Calculated properties

According to PET-MAD-S 1.6 (machine-learned potential), ordered HfTa₀.₅Nb₀.₅Si in Pma2, orthorhombic (1 + 1 superlattice) has a volume per atom of 17.2 Å3/atom.
At the r²SCAN level, Y₃GaC in Pm3̄m, cubic shows a volume per atom of 22.9 Å3/atom.
Measurements on HfO2 (P21/c) find a volume of 11.53 Å³/atom (diffraction). At the PBEsol+SOC level, HfO₂ in Pmn2₁, orthorhombic shows a volume per atom of 10.9 Å3/atom.
At the HSE level, Sc₂VPO₈ in P2/c, monoclinic (2 + 2 superlattice) shows a volume per atom of 11.1 Å3/atom.
According to GGA-PBEsol, Mn3Fe3Co2 in P21/m (2 + 2 superlattice) has a volume per atom of 10.0 Å3/atom.
At the HSE03 level, Ba₄Hg₃Ga in Pmm2, orthorhombic shows a volume per atom of 38.3 Å3/atom.
According to SCAN+rVV10, NiPtAl₄ in P4/mmm, tetragonal (1 + 1 superlattice) has a volume per atom of 15.7 Å3/atom.
At the GGA-PBEsol level, ordered Zr₀.₅Ti₀.₅Ir₃ in R3̄m, rhombohedral (2 + 2 superlattice) shows a volume per atom of 14.7 Å3/atom.